First-principles data

Within GGA-PBEsol, PbAu$_{2}$GeO$_{4}$ (space group I222, orthorhombic) is found to have a theoretical electronic band gap of 0.95 eV.

Within HSE, ordered Sn$_{0.6}$Si$_{0.1}$Ge$_{0.3}$ (space group Imm2, orthorhombic) (at 1 gigapascals) is found to have a theoretical electronic band gap of 0.00 eV.

Within GGA-PBEsol, ordered Zr$_{0.5}$Ti$_{0.5}$Co (space group Fm$\bar{3}$m, cubic) (biaxially strained by -2.4% in the (111) plane, cell otherwise fixed) is found to have a theoretical electronic band gap of 0.00 eV.

zircon-type LaVO$_{4}$ (uniaxially strained by +1% along [100]) was studied in SOGGA, where its theoretical electronic band gap equals 3.01 eV. As measured, unstrained LaVO4 (monoclinic monazite, P21/c) has a band gap of 3.4 eV (powder, 300 K, diffuse reflectance).

MnIn$_{2}$ (space group P4/mmm, tetragonal) was studied in r2SCAN+SOC, where its theoretical electronic band gap equals 0.00 eV.

Cs$_{4}$Au$_{2}$PBi (space group Amm2, orthorhombic) was studied in LDA, where its theoretical electronic band gap equals 0.83 eV.

PbSbAsO$_{6}$ (space group P312, trigonal) was studied in evGW0@r2SCAN, where its theoretical electronic band gap equals 4.50 eV.

VMo$_{8}$ (space group I4/mmm, tetragonal) was studied in HSE03, where its theoretical electronic band gap equals 0.00 eV.

Within DSH, LaLiCdAs$_{2}$ (space group P3m1, trigonal) (-0.75% isotropic strain within the (0001) plane) is found to have a theoretical electronic band gap of 1.09 eV.

Within r²SCAN, In$_{2}$SnS$_{4}$ (space group Cmcm, orthorhombic) is found to have a theoretical electronic band gap of 0.32 eV.

FeCo3Ni (space group Pmm2) was studied in PBEsol+DMFT (remark: not the ground state), where its theoretical electronic band gap equals 0.00 eV.

Within HSEsol, BaAgSn$_{6}$ (space group P4/mmm, tetragonal) is found to have a theoretical electronic band gap of 0.00 eV.